Calculated properties

1. Zr3Ti3GaBi2 in P-62m, +2.4% biaxial strain in the (0001) plane, other dimensions held: DFT-r2SCAN mean distance to the nearest neighbour 2.798 Å, shortest distance from Bi to its first shell of neighbours 2.999 Å, longest distance from Bi to its first shell of neighbours 3.073 Å
2. Se in No. 166, at 8 gigapascals: PBEsol+D3(BJ) volume 19.4 Å³/atom; vs experiment: Se (P21/c) at ambient pressure: volume = 30.13 Å³/atom (diffraction)
3. K2SI3Br3 in No. 42, (001) plane strained biaxially by +2.4%, remaining dimensions unchanged: DFT-PBEsol theoretical band gap 0.51 eV
4. ScBiSb2S3Te3 in No. 6: MN12-SX theoretical band gap 0.95 eV
5. A15 Mo3Pt, at 10 gigapascals: DFT-r2SCAN density of states within about 0.2 eV of the Fermi level 0.969 states/eV per atom
6. PbCd2STe2 in No. 44, (001) plane strained biaxially by +1.5%, remaining dimensions unchanged: DFT-HSE06 theoretical band gap 1.63 eV
7. SnSc2Te4 in No. 119: r²SCAN+rVV10 (remark: doubtful: it includes the strain energy of another functional's geometry) energy of formation -0.99 eV/atom
8. HfZrNi2Au in No. 65, under biaxial strain of +1% in the (001) plane: DFT-r2SCAN energy relative to the unstrained cell 2.331 meV/atom, mean in-plane stress, positive in tension 2.346 GPa
9. Hf3Ti3Ru4Ir2 in P4/mmm: SevenNet-l3i5 (machine-learned potential) shear modulus (Hill average) 37.17 GPa, Young's modulus (Hill average) 105.6 GPa, elastic constant C11 282.8 GPa, elastic constant C12 172.1 GPa, elastic constant C13 206.7 GPa, elastic constant C33 247.9 GPa
10. Ti4FeCu3 in No. 123: SevenNet-0 (machine-learned potential) (remark: doubtful: it relaxed to a cell whose proportions differ from the given one's by over 8%; without LO-TO splitting) top optical phonon 222 cm-1
11. Co2S in Cmcm, at 6 GPa: r²SCAN+D3(BJ) density of states within about 0.2 eV of the Fermi level 0.809 states/eV per atom
12. TaMn2Ga in No. 123, under biaxial strain of +3.6% in the (001) plane: DFT (LDA) density of states within about 0.2 eV of the Fermi level 0.801 states/eV per atom, mean Fermi velocity 2.260 10⁵ m/s, spin polarisation near the Fermi level -69.62 %, largest spin moment on one atom 1.006 μB, magnetocrystalline anisotropy (positive for an easy axis) 0.244 meV/atom, magnetocrystalline anisotropy per volume (positive for an easy axis) 2.971 MJ/m³
13. TaIr2 in No. 227: MACE-MPA-0 (machine-learned potential) longitudinal speed of sound in a polycrystal 4.911 km/s, transverse speed of sound in a polycrystal 2.309 km/s, elastic Debye temperature 307.1 K
14. Nb2SSeTe2 in P3m1, P3m1 order with 20% unlike pairs: DFT-HSE06 (remark: doubtful: it includes the strain energy of another functional's geometry) energy of formation -0.79 eV/atom
15. Zr2Hf2PtSe10 in P3m1: r²SCAN+rVV10 volume 24.7 Å³/atom
16. UPSe in P4/nmm, +0.8% uniaxial strain along [001]: DFT-r2SCAN volume 21.8 Å³/atom; vs experiment: unstrained UPSe (P4/nmm): volume = 21.30 Å³/atom (diffraction)